First-principles data

DFT-PBEsol gives B2PN (space group P-4m2) (-1.6% (001) biaxial strain) a strain perpendicular to the (001) plane of 0.751 %.

DFT-PBEsol predicts that In3Al3AsSb5 (space group Pm) has an E_form of -0.11 eV atom⁻¹.

DFT-r2SCAN gives TaWMoP3 (space group Amm2) a V/N of 14.9 Å3/atom.

SevenNet-l3i5+D3(BJ) (machine-learned potential) predicts that ZnAl2SnO6 (space group P-3m1) (+1% (0001) biaxial strain) (remark: without LO-TO splitting) has a highest phonon wavenumber at q = 0 (without LO–TO splitting) of 870 1/cm.

DFT-PBE predicts that Li2PdP2O7 (space group Imma) (+0.75% uniaxial strain along [100]) (remark: doubtful) has a reciprocal of the direction-averaged inverse hole effective mass of 1.404 m_0.

HSE06@PBE predicts that ordered CdS0.5Se0.5 (space group I212121) (+1% (001) biaxial strain) has a computed band gap E_g of 1.52 eV.

PBE+D3(BJ) predicts that Hf2TaS5Se (space group Cm) (-1.5% (001) biaxial strain) has an a of 13.02 angstrom, a unit-cell parameter b of 3.457 angstrom, a lattice parameter c of 8.451 angstrom, a density ρ of 7.051 g cm⁻³, a mean nearest-neighbour (NN) spacing of 2.496 angstrom and a shortest Ta nearest-neighbour distance of 2.461 angstrom.

DFT-r2SCAN predicts that HgZnTe2 (space group P-4m2) has a B_0 of 45 GPa.

PET-OMat-S (machine-learned potential) predicts that ordered Zn0.5Hg0.5S0.5Te0.5 (space group P3m1) has an E_form of -0.34 eV atom⁻¹.

HSE06@PBE predicts that SnSi2 (space group I-4m2) has a computed direct band gap of 0.759 eV.

PET-OMAD-S (machine-learned potential) gives cupric sulfide (space group P63mc) a G_VRH of 18.12 GPa, an aggregate Young's modulus Y (VRH) of 50.96 GPa, a c11 of 109.7 GPa, a c12 of 76.02 GPa, a c13 of 76.11 GPa and a c33 of 148.0 GPa.

DFT-PBEsol predicts that AuSn2Bi2 (space group C222) has an E_form of -0.03 eV atom⁻¹.

DFT-PBEsol gives Sc2GaAlS6 (space group R3) (+2% uniaxial strain along [0001], other dimensions held) a strain energy of 2.906 meV per atom and an applied uniaxial stress (σ > 0 for tension) of 2.379 GPa.

DFT (LDA) gives ordered SnS0.5Se0.5 (space group Amm2) a computed band gap E_g of 0.40 eV.

DFT-PBE gives Os2CdZn4Ga (space group R-3m) a computed band gap E_g of 0.00 eV.

DFT-PBE predicts that Ca3Mn2Zn2P4 (space group C2/m) has a computed gap between occupied and unoccupied bands at the sampled k-points (may overestimate the band gap, reported as 0 below 0.1 eV) of 0.00 eV.

SevenNet-0 (machine-learned potential) gives InAlZnO4 (space group R3m) an E_form of -2.07 eV atom⁻¹.

HSE06@PBE predicts that a sheet of W2MoS3Se3 (+2.4% uniaxial strain in its plane, at right angles to a shortest lattice vector, other dimensions held) (remark: doubtful) has an ionization potential (IP) of 5.52 eV.

MACE-MPA-0 (machine-learned potential) gives ordered AlAs0.5Sb0.5 (space group R3m) (uniaxial strain ∥ [0001]: -1.5%) a V/N of 26.2 Å3/atom.

rigid-ion Morse (force field) predicts that cubic SrTiO3 (space group Pm-3m) (started as Pmmm) has a G_VRH of 96.32 GPa, an aggregate Young's modulus Y (VRH) of 242.8 GPa, a c11 of 255.1 GPa, a c12 of 125.9 GPa, a c44 of 125.9 GPa and an energy relative to the Pm-3m phase of 0.00 meV per atom. In experiments on it, the shear modulus is 115 GPa, the Young's modulus is 285 GPa, the C11 is 322 GPa (cubic perovskite, resonant ultrasound spectroscopy), the C12 is 102.7 GPa (cubic, single crystal, 298 K) and the C44 is 123.6 GPa (cubic, single crystal).

DFT-PBEsol gives ordered ZnGa0.5Al1.5O4 (space group Cm) (uniaxial strain ∥ [010]: +2%) a computed band gap E_g of 2.23 eV.

MACE-MPA-0 (machine-learned potential) predicts that Ba2OsGaO6 (space group Fm-3m) (remark: not the ground state) has a V/N of 13.4 Å3/atom.

MACE-MPA-0 (machine-learned potential) predicts that Fe2NF (space group R-3m) has a V/N of 13.2 Å3/atom.

DFT-PBE predicts that Ni2Ge (space group P63/mmc) has a density ρ of 8.799 g cm⁻³, a mean nearest-neighbour (NN) spacing of 2.401 angstrom, an a of 4.030 angstrom, a lattice parameter c of 5.100 angstrom and a d_avg (Ni site to first-shell neighbours) of 2.597 angstrom. Experiment gives Ni2Ge (P63/mmc) a = 3.95, c = 5.04 Å (NiAs type, composition may deviate from nominal).